Calculated properties

MS2 run on ZnTe in F-43m finished: average volume per atom = 27.9 Å³/atom; vs lab value: volume 28.22 Å³/atom (diffraction)
DFT-PBEsol run on ordered Hf0.5Ti0.5H2 in P4/mmm finished: average volume per atom = 7.7 Å³/atom
AM05 run on RuIrGeV in P4mm finished: average volume per atom = 13.5 Å³/atom
PET-OMat-S (machine-learned potential) run on calcium cyanamide (CaCN2) in R-3m finished: average volume per atom = 14.9 Å³/atom; vs lab value: volume 14.54 Å³/atom (diffraction)
SevenNet-l3i5 (machine-learned potential) run on CoPtNiAl3 in P4mm finished: average volume per atom = 12.9 Å³/atom
r2SCAN+D3(BJ) run on zinc-blende gallium antimonide in F-43m finished: average volume per atom = 28.4 Å³/atom
DFT-r2SCAN run on WMoSi in R3m finished: average volume per atom = 14.9 Å³/atom
PET-OMAD-S (machine-learned potential) run on CsCl-type MgAg, at 10 GPa finished: average volume per atom = 15.8 Å³/atom; vs lab value: MgAg (Pm-3m) at ambient pressure: volume 18.00 Å³/atom (diffraction)
rSCAN run on zinc-blende gallium phosphide in F-43m finished: average volume per atom = 20.5 Å³/atom; vs lab value: volume 20.24 Å³/atom (diffraction)
DFT-PBEsol run on β-brass (CuZn), at 4 GPa finished: average volume per atom = 12.0 Å³/atom; vs lab value: CuZn (Pm-3m) at ambient pressure: volume 12.77 Å³/atom (diffraction)
DFT-r2SCAN run on ordered MoAs0.5P0.5 in P-6m2 finished: average volume per atom = 15.2 Å³/atom
DFT-PBE run on delta′-niobium nitride, -1% (0001) biaxial strain finished: average volume per atom = 10.7 Å³/atom; vs lab value: unstrained NbN (P63/mmc): volume 10.55 Å³/atom (diffraction)
DFT-PBE run on Sc2O3 in P-3m1 finished: average volume per atom = 11.2 Å³/atom; vs lab value: Sc2O3 (Ia-3): volume 11.89 Å³/atom (296 K, diffraction)
DFT-r2SCAN run on AlBAs2 in P-4m2, +2% biaxial strain in the (001) plane finished: average volume per atom = 18.6 Å³/atom
PET-OMat-S+D3(BJ) (machine-learned potential) run on GaAlO3 in R3m finished: average volume per atom = 10.5 Å³/atom
DFT-PBE run on Ti2CSn MAX phase finished: average volume per atom = 15.0 Å³/atom
SevenNet-l3i5 (machine-learned potential) run on ordered Mo0.5W0.5Al3 in P4/mmm finished: average volume per atom = 15.1 Å³/atom
PET-OMAD-S (machine-learned potential) run on NaCl-type barium sulfide finished: average volume per atom = 31.9 Å³/atom; vs lab value: volume 32.58 Å³/atom (diffraction)
DFT-PBE run on VTaNbC3 in I4mm finished: average volume per atom = 10.6 Å³/atom
DFT-PBEsol run on AgCuRu in P3m1 finished: average volume per atom = 13.8 Å³/atom
GFN1-xTB (tight binding) run on PtS in P42/mmc, +3% uniaxial strain along [001] (remark: doubtful: it relaxed to a cell whose proportions differ from the given one's by over 8%) finished: average volume per atom = 18.5 Å³/atom; vs lab value: unstrained PtS (P42/mmc): volume 18.36 Å³/atom (diffraction)
PET-OMAD-S (machine-learned potential) run on iridium oxide (IrO2) in P4_2/mnm finished: average volume per atom = 10.5 Å³/atom; vs lab value: volume 10.68 Å³/atom (diffraction)
DFT-PBEsol run on MgZn2O3 in I4/mmm finished: average volume per atom = 9.6 Å³/atom
DFT-PBEsol run on RePt in Pmma finished: average volume per atom = 14.6 Å³/atom